DFT-HSE06 gives Cu2MgS4Si in Pmn21, #31 a cell parameter a of 7.561 Å, a b lattice parameter of 6.465 Å, a cell parameter along the c axis of 6.194 Å, a mass density of 3.375 g/cm^3, a mean nearest-neighbor separation of 2.216 Å and a minimum distance from Mg to its nearest neighbors of 2.431 Å. Experimentally, it has a = 7.563, b = 6.448, c = 6.179 Å (single crystal, single-crystal X-ray diffraction, on the paper's own axes) and a density of 3.392 g/cm³ (orthorhombic, from X-ray cell).
r2SCAN-L predicts that the Ta-Nb-Mo compound TaNb5Mo6 in Immm, #71 (remark: doubtful: it includes the strain energy of another functional's geometry) has an enthalpy of formation of -0.14 eV/atom.
DFT-r2SCAN predicts that the Ni-Ag compound Ni3Ag in Pmm2, #25 has a DOS near E_F (about ±0.2 eV) of 0.962 states/eV per atom, an average Fermi velocity of 2.675 10⁵ m/s, a spin polarisation in the vicinity of the Fermi level of -69.10 % and a largest single-site spin moment (m_max) of 0.761 μB.
DFT-r2SCAN predicts that the Nb-Cr-Mo compound Nb2CrMo in P4/mmm, #123 has a DOS near E_F (about ±0.2 eV) of 0.743 states/eV per atom and an average Fermi velocity of 6.247 10⁵ m/s.
r2SCAN-L gives the V-Ga compound V2Ga3 in P-1, #2 an enthalpy of formation of -0.13 eV/atom.
PBEsol+DMFT gives the Zr-Mn-Zn compound ZrMn2Zn3 in P4/mmm, #123 (-2% biaxial strain in the (001) plane) a largest persistent d-electron local moment in the paramagnet of 3.325 μB and a max. instantaneous d moment of 3.489 μB.
DFT-r2SCAN gives C12H12S4 in C2/m, #12 (at 4.5 GPa) a m_e* of 1.39 m0.
r2SCAN+rVV10 gives Cr11Si5 (chromium silicide) in Pm-3m, #221 (remark: doubtful) an enthalpy of formation of -0.12 eV/atom.
vdW-DF2 predicts that Fe7Co3 in P3m1 has a net magnetization of 2.22 μB/atom. In the lab, Fe0.7Co0.3 (alloy, bcc, Im-3m) shows a saturation moment per atom of 2.45 μB.
DFT (LDA) gives Ca2RuCoSn4 in Amm2 (+1.5% biaxial strain in the (001) plane) (remark: doubtful) a DOS near E_F (about ±0.2 eV) of 0.541 states/eV per atom.
PBEsol+D3(BJ) predicts that Au3CuS2 (gold copper sulfide) in I41/amd, #141 has a calculated lowest direct bandgap of 0.455 eV.
DFT-PBEsol gives ordered PbS0.25Se0.5Te0.25 in I-42m, #121 (remark: without LO-TO splitting) a top zone-centre optical mode of 168 cm-1.